1. LuAsO4 [I4_1/amd]: PET-OMAD-S (machine-learned potential) second-order elastic constant C44 46.02 GPa, ω_max(Γ) of the simulation cell 830.7 cm-1, isotropic Poisson ratio (VRH) 0.298, aggregate compressional wave velocity V_P 5.367 km/s, polycrystalline transverse sound velocity 2.881 km/s, Debye temperature from elastic constants 406.8 K
2. TaMo3 [P4/mmm]: PET-OMat-S (machine-learned potential) cell volume per atom 16.3 A^3/atom
3. antifluorite Mg2Sn, (001) biaxial strain, ε = +2%: PW91+SOC near-Fermi-level density of states (DOS, window half-width ≈ 0.2 eV) 0.102 states/eV per atom
4. ScAu2Al [Fm-3m]: LDA ΔH_f -0.77 eV/atom
5. fcc Ir [Fm-3m], (001) biaxial strain, ε = -3%: GGA-PBEsol near-Fermi-level density of states (DOS, window half-width ≈ 0.2 eV) 0.859 states/eV per atom, average electron speed at the Fermi level 8.352 10⁵ m/s, directionally averaged bare plasma frequency 11.16 eV, bare in-plane plasma frequency ω_p,ab 11.01 eV, intraband plasma frequency ω_p (E ∥ c) 11.45 eV, ρ × λ (directional average) 3.558 10⁻¹⁶ Ω m²; vs lab value: Ir (Fm-3m): product of resistivity and mean free path 3.8 10⁻¹⁶ Ω m² (film, 295 K, by Fuchs' model, Fuchs-Sondheimer fit of resistivity against thickness)
6. K2CaF4 [I4/mmm]: HSE06@PBE calculated direct band gap 8.212 eV
7. cubic BAs, (001) biaxial strain, ε = -1.5%: LDA hole eff. mass (directional harmonic avg.) 0.238 mₑ, energy difference ΔE with respect to the unstrained lattice 6.240 meV atom⁻¹, mean in-plane stress (negative in compression) -5.160 GPa
8. Li2AuSn [F-43m], 8 GPa: GGA-PBEsol second-order elastic constant C44 63.82 GPa, isotropic Poisson ratio (VRH) 0.355